Calculated properties

HSE06 run on Na2LiUO4 (I4/mmm, #139) finished: calculated Eg^dir = 3.66 eV
HSE06 run on PbTi2O5 (Pmmn) finished: calculated Eg^dir = 3.98 eV
HSE06 run on beta-lanthanum scandium borate finished: calculated Eg^dir = 6.48 eV
HSE06 run on NaScSi2O6 pyroxene finished: calculated Eg^dir = 7.21 eV, crystallographic density Dx = 3.19 g/cc, E_compound − E_competing phases = -25 meV atom⁻¹
HSE06 run on Sr3Fe2O5 (Immm) finished: calculated Eg^dir = 2.31 eV
r2SCANh run on Sc2GeTe4 (C2/m, #12) finished: calculated Eg^dir = 1.35 eV, crystallographic density Dx = 5.33 g/cc, E_compound − E_competing phases = 56 meV atom⁻¹
HSE06 run on CuBe2GaSe4 (I-4, #82) finished: calculated Eg^dir = 2.53 eV
HSE06 run on Bi2Ga4O9 (Pbam) finished: calculated Eg^dir = 4.39 eV, calculated band gap with SOC = 4.17 eV, crystallographic density Dx = 7.10 g/cc, E_compound − E_competing phases = -22 meV atom⁻¹ [experiment: band gap 2.75 eV (powder)]
HSE06 run on AgMg2GaS4 (I-42m, #121) finished: calculated Eg^dir = 3.34 eV
HSE06 run on Sr2Ge (Fm-3m) finished: calculated Eg^dir = 0.77 eV, crystallographic density Dx = 3.66 g/cc, E_compound − E_competing phases = 10 meV atom⁻¹
HSE06 run on ZrSi2O6 (C2/c, #15) finished: calculated Eg^dir = 6.96 eV, calculated band gap with SOC = 6.87 eV, crystallographic density Dx = 3.49 g/cc, E_compound − E_competing phases = 48 meV atom⁻¹
r2SCAN+U run on MgTi2O4 (P41, #76) finished: calculated Eg^dir = 1.27 eV
HSE06 run on La3Ga5O12 (Ia-3d) finished: calculated Eg^dir = 4.77 eV, calculated band gap with SOC = 4.76 eV
r²SCAN run on Cd2SnSiAs4 (I-4) finished: calculated Eg^dir = 0.50 eV
HSE06 run on La3IrO7 (Cmcm) finished: calculated Eg^dir = 1.38 eV
HSE06 run on AgCdGaTe3 (I-42d, #122) finished: calculated Eg^dir = 1.21 eV